Computed values

When the (110) surface of Ti (Fm-3m) (14.3 Å film) is calculated with revPBE, the calculated band gap is 0.00 eV. Experiment gives bulk Ti (P63/mmc) a band gap of 0 eV (a metal, no gap).